In experiments on InGaP2 (alloy, F-43m), the electron mass is 0.092 m_e (film, optically detected cyclotron resonance).
Task: estimate the mBJ result for InGaP$_{2}$ (Cmmm) (m/n superlattice, m = 1, n = 1) (remark: doubtful).
Answer: average electron effective mass 0.36 m0

Task: estimate the vdW-DF-cx result for AuCuCoSn (Pmmm).
Answer: N(E) within ~0.4 eV of E$_{F}$ 0.631 states/eV per atom

Experiment gives Mn2N (orthorhombic, Pbcn) an ordered moment of 1.6 μB (for Mn, 120 K).
Q: What does r2SCAN give for Mn2N (Pnnm)?
A: The N(E) within ~0.4 eV of E$_{F}$ is 0.490 states/eV per atom, the spin polarization ratio near the Fermi energy is -16.64 % and the largest local magnetic moment (spin contribution) is 2.488 μB.

Q: What does r2SCAN give for Li2Lu2Pd2SiGe (R3m) (2 + 2 superlattice)?
A: The harmonic average of the effective mass of holes over crystal directions is 0.211 m0.

Task: estimate the HSE03 result for Zr$_{8}$NiPtAlGa (P422) (m/n superlattice, m = 1, n = 1).
Answer: computed energy band gap 0.00 eV

As measured, Rb2O2 (Immm) has a formation enthalpy of -472 kJ/mol (298 K).
Task: estimate the mBEEF result for RbO (Cmce).
Answer: E$_{f}$ -1.21 eV per atom

Task: estimate the SCAN result for IrPtAl$_{2}$ (Fm-3m) (m/n superlattice, m = 1, n = 1).
Answer: N(E) within ~0.4 eV of E$_{F}$ 0.507 states/eV per atom

Task: estimate the LDA result for AgAuF$_{4}$ (Pmmn) (m/n superlattice, m = 2, n = 2).
Answer: N(E) within ~0.4 eV of E$_{F}$ 0.599 states/eV per atom

Q: What does RPA@PBEsol give for FeNiAu$_{2}$ (P4mm) (remark: doubtful: it includes the strain energy of another functional's geometry)?
A: The E$_{f}$ is 0.03 eV per atom.

Q: What does AK13 give for Ag$_{2}$ScAlO$_{4}$ (P2/m) (m/n superlattice, m = 3, n = 3)?
A: The average electron effective mass is 0.60 m0.

Experiment gives CaWO4 (I41/a) a volume of 13.03 Å³/atom (diffraction).
Q: What does r2SCAN give for tetragonal CaWO$_{4}$?
A: The atomic volume is 13.1 A^3/atom.

Q: What does PET-OMat-S (machine-learned potential) give for Y$_{3}$PtZn$_{2}$ (P4/mmm)?
A: The bulk modulus is 71 GPa.

Task: estimate the LDA result for Cu$_{2}$GeSTe$_{2}$ (Imm2).
Answer: N(E) within ~0.4 eV of E$_{F}$ 0.326 states/eV per atom

Task: estimate the rMS-RPBEl result for BaSrCaIn$_{2}$Sb$_{4}$ (P2$_{1}$/m) (m/n superlattice, m = 2, n = 2) (remark: doubtful: it includes the strain energy of another functional's geometry).
Answer: E$_{f}$ -0.70 eV per atom

Q: What does r2SCAN give for Ta$_{2}$NbMo$_{3}$ (R-3m)?
A: The computed energy band gap is 0.00 eV.

Task: estimate the SevenNet-0 (machine-learned potential) result for BaSrZr$_{2}$As$_{4}$ (P-3m1) (m/n superlattice, m = 2, n = 2).
Answer: E$_{f}$ -1.12 eV per atom

Q: What does HSE06 give for PdGa (Pm-3m)?
A: The bulk modulus is 146 GPa.

Task: estimate the PBEsol result for Ca2Ag3Ga (R-3m).
Answer: N(E) within ~0.4 eV of E$_{F}$ 0.497 states/eV per atom

Task: estimate the MACE-MPA-0 (machine-learned potential) result for VFe$_{2}$NiPt (P2/m) (m/n superlattice, m = 1, n = 1).
Answer: bulk modulus 178 GPa

Task: estimate the PBEsol result for MnIrPt$_{2}$ (P4/mmm) (remark: not the ground state).
Answer: second-order elastic constant C$_{44}$ 169.2 GPa, Poisson's ratio (Hill) 0.281, longitudinal acoustic velocity (polycrystalline average) 4.989 km/s, transverse elastic wave velocity in the polycrystal 2.754 km/s and Debye temperature from elastic wave velocities 377.8 K

Q: What does r2SCAN give for LaZnAlGaGe (P4mm) (m/n superlattice, m = 1, n = 1)?
A: The E$_{f}$ is -0.50 eV per atom.

Q: What does r2SCAN give for La$_{2}$Ni$_{2}$SnSiN$_{2}$ (P2$_{1}$/m) (m/n superlattice, m = 2, n = 2)?
A: The N(E) within ~0.4 eV of E$_{F}$ is 0.406 states/eV per atom.

Q: What does DD-RSH-CAM give for TiGeO4 (P21) (2 + 2 superlattice)?
A: The computed energy band gap is 8.33 eV.

Q: What does r2SCAN give for Ti$_{2}$Ru$_{3}$Sb$_{2}$ (R3m)?
A: The E$_{f}$ is -0.65 eV per atom.